compound & symmetry & system & theory & remark & result & experiment \\
\hline
NaW2O6 & #225 & - & DFT (PBE) & - & calculated band gap 0.0 eV & - \\
Sn4STe3 & #6 & - & SevenNet-l3i5 (machine-learned potential) & - & energy of formation -0.3 eV/atom & - \\
W2Si3Ge & #38 & - & DFT (PBEsol) & - & lattice constant a 4.571 Å; lattice constant b 4.574 Å; lattice constant c 7.917 Å; density 10.53 g/cm³; mean distance to the nearest neighbour 2.610 Å & - \\
sodium oxide & #224 & - & r2SCANh & - & calculated band gap 1.7 eV & - \\
GaB3N4 & Imm2 & at 3 GPa & r2SCAN+D3(BJ) & - & mean electron mass 0.49 m_e & - \\
α-lithium nitride & - & under biaxial strain of -3% in the (10-10) plane & DFT (PBEsol) & - & lowest optical phonon at the zone centre (negative if imaginary) -107.8 cm⁻¹; mean electronic relative permittivity 5.980 & - \\
rock-salt PbTe & Fm-3m & - & DFT-LDA & - & calculated band gap 0.6 eV & band gap = 0.32 eV (rock salt, 300 K, earlier experiment) \\
wurtzite GaN & P63mc & +2.4% biaxial strain in the (11-20) plane & WC & - & calculated smallest direct gap 1.232 eV & unstrained GaN (hexagonal, P63mc): band gap = 3.4 eV \\
TiSi2O6 & #5 & under biaxial strain of +1.5% in the (001) plane & DFT (PBE) & without LO-TO splitting & top optical phonon 1092 cm-1 & - \\
In2GeSiO7 & #8 & under biaxial strain of -2% in the (001) plane & PBE+D3(BJ) & - & calculated smallest direct gap 2.853 eV & - \\
GeSi5 & #156 & - & DFT (PBE) & - & calculated smallest direct gap 0.706 eV & - \\
CoAg2Cu & Ama2 & +2% uniaxial strain along [010] & DFT (PBE) & - & density of states within about 0.2 eV of the Fermi level 0.742 states/eV per atom; spin polarisation near the Fermi level -56.79 %; largest spin moment on one atom 1.618 μB & - \\